* HfGeSe (P4/nmm): r2SCAN meta-GGA ΔHf -1.0 eV per atom
* tetragonal BiOI (P4/nmm): vdW-DF-cx average volume per atom 24 A^3/atom [experimental value: volume = 24.34 Å³/atom (295 K, diffraction)]
* Co₃La₂Ge₅ (Ibam), nonmagnetic calculation: DFT (PBE) average volume per atom 18 A^3/atom
* Sn₆FeZnO₈ (F-43m): r2SCAN+rVV10 ΔHf -1.5 eV per atom
* zinc chloride (Pnnm): r2SCAN meta-GGA total magnetic moment per atom 0.0 μB per atom
* AuCs₅Te₂ (P4/nmm): DFT (PBE) ΔHf -0.9 eV per atom
* ZrUO₄Cl₂ (Pm), nonmagnetic calculation: r2SCAN+rVV10 average volume per atom 18 A^3/atom
* TiCsBr₃ (P6₃/mmc): r2SCAN+rVV10 calculated electronic band gap 0.8 eV
* barium chromate(V) (R-3m): DFT (PBE) density 5.12 g/cm^3, energy above the lowest-energy combination of other phases -37 meV atom⁻¹, cohesive energy 5.51 eV per atom, DOS at the Fermi level 0.91 per eV per atom [experimental value: density = 5.25 g/cm³ (hexagonal, 298 K)]
* SrPa2O6 (P4/mmm): r2SCAN meta-GGA ΔHf -3.7 eV per atom
* Cr₂RbHTe₂ (P4/mmm): r2SCAN+rVV10 density 5.31 g/cm^3, energy above the lowest-energy combination of other phases -13 meV atom⁻¹, cohesive energy 3.16 eV per atom, DOS at the Fermi level 0.61 per eV per atom
* ScCo6Ge6 (P6/mmm): r2SCAN meta-GGA average volume per atom 13 A^3/atom